r²SCAN predicts that 2H-GaSb (-1% uniaxial deformation along [11-20]) (remark: doubtful: the cell may not be fully relaxed) has a volume of 28.6 Å³ per atom.

SevenNet-l3i5 (machine-learned potential) gives CdCu<sub>2</sub>O<sub>3</sub> (space group P3m1, trigonal) ((0001)-plane biaxial strain: -1.6%) a volume of 13.2 Å³ per atom.

PBE+D3(BJ) gives SbNbS<sub>4</sub> (space group P-6m2, hexagonal) a volume of 20.1 Å³ per atom.

GGA-PBEsol gives TiV<sub>2</sub>NbS<sub>8</sub> (space group Cmm2, orthorhombic) a volume of 18.1 Å³ per atom.

GGA-PBE predicts that Ga<sub>2</sub>Al<sub>2</sub>Sb<sub>3</sub>As (space group R3m, rhombohedral) ((11-20)-plane biaxial strain: +0.5%) has a volume of 28.7 Å³ per atom.

PET-OMAD-S (machine-learned potential) predicts that Cs<sub>3</sub>BrI<sub>2</sub> (space group P4/mmm, tetragonal) has a volume of 43.0 Å³ per atom.

vdW-DF predicts that Ga<sub>2</sub>NP (space group P3m1, trigonal) has a volume of 17.2 Å³ per atom.

LDA gives Ti<sub>2</sub>ZrMoC<sub>4</sub> (space group C2/m, monoclinic) ((001)-plane biaxial strain: -0.5%) a volume of 10.4 Å³ per atom.

EAM (force field) gives TaW (space group Cmme, orthorhombic) ((100)-plane biaxial strain: +1%) a volume of 17.0 Å³ per atom.

r²SCAN gives high tridymite (SiO<sub>2</sub>) (at 6 GPa) a volume of 16.3 Å³ per atom. In the lab, SiO2 (P63/mmc) at ambient pressure shows a volume of 15.23 Å³/atom (diffraction).

GGA-PBE gives Mn5Sn3 (space group P63/mcm) a volume of 16.9 Å³ per atom.

r²SCAN predicts that PdHgPb4 (space group I422) (+1% uniaxial strain along [001]) has a volume of 26.4 Å³ per atom.